Computed values

According to PET-OMat-S (machine-learned potential), CsHg4As3 (P4/mmm) (remark: without LO-TO splitting) has a highest phonon wavenumber at q = 0 (without LO–TO splitting) of 129 cm⁻¹. According to mBJ, beta-lithium metagallate has a theoretical E_gap of 5.33 eV. In the lab, it shows a band gap of 5.2 eV. According to PBE, Ba2Hg3As2O2 (I4/mmm) (remark: doubtful) has a DOS within ~0.2 eV of E_F of 0.104 states/eV per atom. According to rVV10, Fe2PdMn (P3m1) (remark: not the ground state; doubtful: the cell isn't fully relaxed) has a magnetization M of 0.38 μ_B/atom. At the GW (G0W0@PBE) level, cubic KBH4 (F-43m) (+1% uniaxial strain along [110]) shows a theoretical lowest direct bandgap of 9.585 eV. According to SevenNet-0 (machine-learned potential), LiZn5O3F5 (R3m) (remark: without LO-TO splitting) has a highest phonon wavenumber at q = 0 (without LO–TO splitting) of 606 cm⁻¹. According to PET-MAD-S 1.6+D3(BJ) (machine-learned potential), GaBNAs (P-6m2) has an atomic volume of 17.5 A^3/atom. At the PBE level, lanthanum scandium oxide (LaScO3) (P3m1) (remark: doubtful: the cell is unstable against strain in DFT) shows an elastic stiffness constant C11 of 181.8 GPa, an elastic stiffness constant C12 of 135.2 GPa, an elastic stiffness constant C13 of 63.69 GPa, an elastic stiffness constant C33 of 110.4 GPa and an elastic stiffness constant C44 of 54.17 GPa. At the MACE-MPA-0 (machine-learned potential) level, CaAl2ZrO6 (P4/mmm) shows a bulk modulus K of 189 GPa. According to Tersoff (force field), beta-quartz silicon(IV) oxide (biaxially strained by +1.5% in the (10-10) plane, cell otherwise fixed) has an E(ε) − E(0) of 5.107 meV per atom and an average of the two in-plane principal stresses (tension taken as positive) of 3.730 GPa. According to HSE06@PBE, Na2YAgBr6 (Fm-3m) has a theoretical E_gap of 3.73 eV. At the PET-OMat-S (machine-learned potential) level, orthorhombic chromium(III) vanadate ((010)-plane biaxial strain: +2.4%) (remark: not the ground state) shows an atomic volume of 12.6 A^3/atom. As measured, unstrained CrVO4 (Cmcm) has a volume of 11.38 Å³/atom (diffraction). According to PET-MAD-S 1.6 (machine-learned potential), Zr5Al2C3 (R-3m) ((11-20)-plane biaxial strain: -0.8%) has an E(ε) − E(0) of 1.962 meV per atom and an average of the two in-plane principal stresses (tension taken as positive) of -2.304 GPa. At the PBEsol level, hexagonal tantalum disilicide shows an elastic stiffness constant C33 of 488.4 GPa, an elastic stiffness constant C44 of 141.7 GPa, a Poisson's ratio ν_H in the Hill approximation of 0.193, an aggregate compressional wave velocity V_P of 6.604 km/s, an isotropic aggregate V_S of 4.072 km/s and a θ_D^el of 551.0 K. When it is measured, the C33 is 476.7 GPa (at room temperature, by resonant ultrasound spectroscopy), the C44 is 143.7 GPa (295 K, resonant ultrasound spectroscopy), the Poisson's ratio is 0.19 (295 K, resonant ultrasound spectroscopy) and the Debye temperature is 465 K (calorimetric, low-temperature specific heat). According to GFN1-xTB (tight binding), WMoSe4 (Pmmn) (+1% [010] uniaxial strain, lateral dimensions fixed) (remark: without LO-TO splitting) has a highest phonon wavenumber at q = 0 (without LO–TO splitting) of 305 cm⁻¹. At the PBEsol level, SnGe3Si12 (Cm) ((100)-plane biaxial strain: +0.8%) shows a theoretical E_gap of 0.15 eV. According to PBEsol, rock-salt ScS (Fm-3m) has a DOS within ~0.2 eV of E_F of 0.506 states/eV per atom and an average band velocity magnitude at E_F of 7.550 10⁵ m/s. At the PBEsol level, InGaAlSb3 (P3m1) shows an atomic volume of 30.6 A^3/atom. According to PBE, Cu4Cl3Br (P4/mmm) (remark: doubtful: it includes the strain energy of another functional's geometry) has a heat of formation of 0.11 eV per atom. At the HSE06@PBE level, Zn4S3O (Cm) ((010)-plane biaxial strain: -2.4%) shows a theoretical E_gap of 1.98 eV. At the MACE-MPA-0 (machine-learned potential) level, Au3Ag3Sn2 (Pmm2) shows a heat of formation of -0.06 eV per atom. According to PBEsol, Ti2TaMoSe8 (Pmm2) ((010)-plane biaxial strain: +1.2%) has a DOS within ~0.4 eV of E_F of 0.493 states/eV per atom. At the PBE level, PbSi5C6 (P3m1) (remark: doubtful: the gap is so narrow that the bands may be inverted) shows an electron band mass of 0.45 mₑ. According to LDA, BiSbTe2 (P3m1) (+2.4% [1-100] uniaxial strain, lateral dimensions fixed) has an E(ε) − E(0) of 3.763 meV per atom and a uniaxial normal stress (compression negative) of 1.499 GPa. At the HSE06 level, Pb2SnTiO6 (P4/mmm) shows a theoretical lowest direct bandgap of 3.043 eV. According to LDA, MgZnO2 (P-4m2) ((001)-plane biaxial strain: -1%) (remark: without LO-TO splitting) has a highest phonon wavenumber at q = 0 (without LO–TO splitting) of 561 cm⁻¹. According to HSE06+D3(BJ)-ATM, Ge2SnN4 (Cc) has a theoretical E_gap of 2.23 eV. At the PBE0 level, Ga4PAs3 (Pc) ((010)-plane biaxial strain: +2%) shows a theoretical lowest direct bandgap of 2.018 eV. In experiments on Ga4PAs3 (alloy, F-43m), the band gap is 1.72 eV (film, photoluminescence). At the PBEsol level, ZrSi2O6 (C2) (in the unit cell of GeSi2O6) shows an average nearest-neighbor distance of 1.658 angstrom and an average distance from the Zr site to its 4 nearest neighbors of 1.947 angstrom. According to PBE, LiMg2Pt (Fm-3m) ((001)-plane biaxial strain: -0.5%) has a minimum optical phonon frequency ω_min at the Γ point (imaginary modes negative) of 153.3 cm⁻¹. According to SevenNet-l3i5 (machine-learned potential), K2Na2OI2 (I4/mmm) (under +5.4% shear between [100] and [001]) has an E(ε) − E(0) of 1.698 meV per atom and a shear stress of 0.326 GPa. According to MACE-MPA-0 (machine-learned potential), copper zinc tin sulphide (Cu2ZnSnS4) (I-42m) ((100)-plane biaxial strain: +2.4%) has an E(ε) − E(0) of 4.358 meV per atom and an average of the two in-plane principal stresses (tension taken as positive) of 1.413 GPa.